First-principles data

## BaZnPF in P4/nmm
HSE06 hybrid DFT results
volume: 20.5 Å³/atom
measured: volume = 20.42 Å³/atom (293 K, diffraction)